DFT results

## ZnSiPSb (Cc, monoclinic), biaxial ε∥ = -1.5%, (001) plane
r²SCAN+D3(BJ)-ATM results
remark: doubtful
average electronic part of the relative permittivity: 12.25
orientationally averaged refractive index in the long-wavelength limit: 3.500

## LiMg3Sc4Pt4 (P-1, triclinic)
PET-MAD-S 1.6 (machine-learned potential) results
GH: 40.08 GPa
Young's modulus (Voigt–Reuss–Hill average): 105.0 GPa
maximum zone-centre vibrational frequency of the computational cell: 465.3 cm⁻¹
mixing enthalpy with respect to Cmcm MgScPt and Cmcm LiScPt: -5.982 meV atom⁻¹
Poisson's ratio νH in the Hill approximation: 0.310
speed of sound (longitudinal, polycrystalline): 4.284 km s⁻¹

## Ca2Sc3GaTe8 (Pm, monoclinic)
DFT (PBEsol) results
remark: without LO-TO splitting
ω_max(Γ): 263 cm⁻¹

## ordered Cd0.75Hg0.25S0.5Se0.5 (R3m, rhombohedral), [0001]–[11-20] shear strain: +1.12%
HSE06 hybrid DFT results
remark: without LO-TO splitting
ω_max(Γ): 283 cm⁻¹

## ordered BeSe0.5Te0.5 (I-42d, tetragonal), biaxial ε∥ = +1.5%, (100) plane
DFT (PBEsol) results
calculated Eg: 1.94 eV

## TiGaSi (Cmcm)
HISS results
remark: without LO-TO splitting
ω_max(Γ): 418 cm⁻¹

## WC-type MoP
r2SCAN meta-GGA results
DOS near EF (about ±0.4 eV): 0.389 states/eV per atom

## CuIn2PS2 (I-4m2, tetragonal)
LAK results
electron effective mass m*: 0.12 m_e

## epsilon-Cu3Sn (Pmmn, orthorhombic)
optB86b-vdW results
volume per atom: 14.3 Å3/atom
expt.: volume 14.05 Å³/atom (diffraction)

## Zr2SnPtSe4Te4 (Cm)
rVV10 results
DOS near EF (about ±0.4 eV): 0.269 states/eV per atom
GH: 15.19 GPa
Young's modulus (Voigt–Reuss–Hill average): 39.10 GPa
maximum zone-centre vibrational frequency of the computational cell: 233.8 cm⁻¹
mixing enthalpy with respect to Pm ZrPtSe2Te2 and Pm ZrSnSe2Te2: 14.45 meV atom⁻¹
Poisson's ratio νH in the Hill approximation: 0.287

## PtSi4C4Sn (P3m1, trigonal)
PET-OMat-S (machine-learned potential) results
remark: without LO-TO splitting
ω_max(Γ): 874 cm⁻¹

## HfTaNbC3 (P4mm)
DFT (PBEsol) results
calculated Eg: 0.00 eV

## Ba2ReH7 (Cm, monoclinic), biaxial ε∥ = +1.6%, (001) plane
DFT (PBEsol) results
E_strained − E_unstrained: 1.660 meV atom⁻¹
mean biaxial stress (tension positive): 1.194 GPa

## BaCaIrAgN (Imma), +1% biaxial strain in the (001) plane
HSE06 hybrid DFT results
volume per atom: 22.8 Å3/atom

## Th3Te3H3IBr2 (Cm, monoclinic)
rVV10 results
heat of formation: -1.28 eV/atom

## CrB-type ScSi (Cmcm, orthorhombic), at a pressure of 7.5 GPa
HSE06 hybrid DFT results
DOS near EF (about ±0.2 eV): 0.382 states/eV per atom
average vF: 5.886 10⁵ m/s

## Na2SrPbI6 (R3, rhombohedral)
r2SCAN meta-GGA results
calculated minimum direct band gap: 3.825 eV

## rhombohedral BiFeO3 (R3c), -1.5% uniaxial strain along [0001], other dimensions held
r2SCAN meta-GGA results
calculated Eg: 1.88 eV

## Y4ZnAl3 (P4/mmm, tetragonal)
PET-OMat-S (machine-learned potential) results
remark: without LO-TO splitting
ω_max(Γ): 269 cm⁻¹

## DyMn2O6 (P-31m, trigonal)
DFT (PBEsol) results
remark: not the ground state
DOS near EF (about ±0.2 eV): 1.411 states/eV per atom
electron spin polarization in an energy window around EF: -31.68 %
largest atomic spin magnetic moment: 4.992 μ_B

## Ba2SiS4 (Ama2, orthorhombic), constrained to the Sr2SiS4 lattice
PET-OMAD-S (machine-learned potential) results
remark: without LO-TO splitting
ω_max(Γ): 531 cm⁻¹

## Sc6BiSb2S3 (C2/m, monoclinic)
r2SCAN meta-GGA results
crystallographic density Dx: 5.267 g/cm3
mean NN distance: 2.707 Å
a: 6.736 Å
lattice parameter b: 11.67 Å
c-axis length: 6.941 Å
interaxial angle β in the conventional cell: 108.9 degrees

## Co2C (Pnnm, orthorhombic), biaxial ε∥ = -0.75%, (001) plane
PET-OMat-S (machine-learned potential) results
wavenumber of the lowest-lying optical phonon at the Brillouin zone centre (negative if imaginary): 131.1 cm⁻¹

## HfAs2 (P4/nmm, tetragonal)
SevenNet-l3i5 (machine-learned potential) results
elastic constant C44: 22.41 GPa
Poisson's ratio νH in the Hill approximation: 0.346
speed of sound (longitudinal, polycrystalline): 4.042 km s⁻¹
vt (polycrystal): 1.962 km s⁻¹
elastic Debye temperature θD: 246.0 K

## ordered In0.125Ga0.875Se0.75S0.25 (P3m1, trigonal), at a pressure of 2 GPa
PET-OMAD-S+D3(BJ) (machine-learned potential) results
volume per atom: 21.7 Å3/atom

## PdCuGa4 (P4/mmm, tetragonal)
r2SCAN meta-GGA results
c-axis resistivity–mean free path product: 10.51 10⁻¹⁶ Ω m²

## CoNiMn2 (P4/mmm, tetragonal)
mBEEF results
DOS near EF (about ±0.4 eV): 0.483 states/eV per atom
electron spin polarization in an energy window around EF: 41.76 %
largest atomic spin magnetic moment: 3.524 μ_B

## HfS2 (R-3m), at 1.5 GPa
HSE06+D3 results
calculated minimum direct band gap: 2.851 eV

## Hg2PI2 (P-1, triclinic)
DFT-LDA results
volume per atom: 30.2 Å3/atom

## TiGeO4 (Cmmm, orthorhombic), uniaxially strained by +1.5% along [001]
rMS-RPBEl results
E_strained − E_unstrained: 2.192 meV atom⁻¹
σ (uniaxial, tension positive): 5.202 GPa

## WVRh6 (P-6m2, hexagonal)
HSE06 hybrid DFT results
DOS near EF (about ±0.2 eV): 0.467 states/eV per atom

## B2PSb (R3m, rhombohedral)
DFT (PBEsol) results
incompressibility: 129 GPa